Calculated properties

compound	space group	case	method	average volume per atom [A^3/atom]	experiment
Al3BC	P63/mmc	-	DFT-HSE06	12	-
molybdenum sulfoselenide (MoSeS)	P-3m1, #164	-	HSE06+D3	18	-
Ag2ZnGeTe2S2	C2	-	DFT-HSE06	26	-
In2Se4Y	R-3m, #166	-	r²SCAN+rVV10	29	-
Ca3MoO6	P21/c	-	DFT-HSE06	13	-
Ge3Pt2	Pnma, #62	-	DFT-r2SCAN	18	-
Gd7LaNi8O16	P-1, #2	-	DFT-HSE06	16	-
MnRu2Ta	Fm-3m, #225	-	DFT-r2SCAN	15	-
AuF24La4Na4Rb7	P1, #1	no spin	r²SCAN+U	19	-
Nb16O28PSr2	Pm, #6	no spin	DFT-r2SCAN	12	-
CdCsTbTe3	Cmcm, #63	-	r²SCAN+rVV10	37	volume 37.03 Å³/atom (293 K, diffraction)
In2N4SnZn	I-42m, #121	-	DFT-r2SCAN	15	-
GeIn2S	I-42d, #122	-	r²SCAN+rVV10	27	-
CuGdIr	Pnma, #62	-	DFT-r2SCAN	18	-
CaRh3Si2	P6/mmm	-	DFT-r2SCAN	16	-
GaMo8O32Zr7	C2, #5	-	DFT-HSE06	10	-